Calculated properties

formula  symmetry  theory  result  measured
WRhB3  #186  r2SCAN meta-GGA  formation energy per atom -0.2 eV atom⁻¹  -
UPt2GaSi  P4/nmm  GGA-PBEsol  computed energy gap 0.0 eV  -
HgB2S4  #148  r2SCAN+rVV10  total magnetic moment per atom 0.0 Bohr magnetons per atom  -
Li2NiF6  P42/mnm  r2SCAN meta-GGA  ΔE for F2 release 2.26 eV per molecule; mass loss as F2 in the first decomposition step 10.2 %  -
SrNiO2  Cmcm  HSE06 hybrid DFT  average volume per atom 14 Å3/atom  volume = 14.34 Å³/atom (diffraction)
CaRu2  #194  GGA-PBEsol  mass density 7.84 g/cm3; total DOS at the Fermi energy 1.16 per eV per atom  -
Ba2RuO3I  #129  r2SCAN+rVV10  formation energy per atom -2.1 eV atom⁻¹  -
Ba2YbI6  #189  r2SCAN+rVV10  total magnetic moment per atom 0.0 Bohr magnetons per atom  -
Tl2TeBr6  #87  HSE06 hybrid DFT  computed smallest direct band-gap energy Eg,dir 2.83 eV  Tl2TeBr6 (P4/mnc): optical gap = 2.06 eV (optical)
HoLuO3  #155  optB86b-vdW  formation energy per atom -3.7 eV atom⁻¹  -
Pb3Zn3WO6(PO4)2  #150  r2SCAN+rVV10  mass density 6.87 g/cm3; decomposition energy (negative if stable) 4 meV atom⁻¹; energy of cohesion 5.08 eV atom⁻¹  -
Na2PdTe2  #12  r2SCAN meta-GGA  formation energy per atom -0.8 eV atom⁻¹  -
CsInTe2  #15  r2SCAN meta-GGA  average volume per atom 46 Å3/atom  -
Cs3EuAlTe4  #1  GGA-PBE  total magnetic moment per atom 0.8 Bohr magnetons per atom  -
Hg2TaBr6  #2  HSE06 hybrid DFT  computed smallest direct band-gap energy Eg,dir 1.76 eV  -
XA-type Fe2NiAl  -  GGA-PBE  formation energy per atom -0.3 eV atom⁻¹  -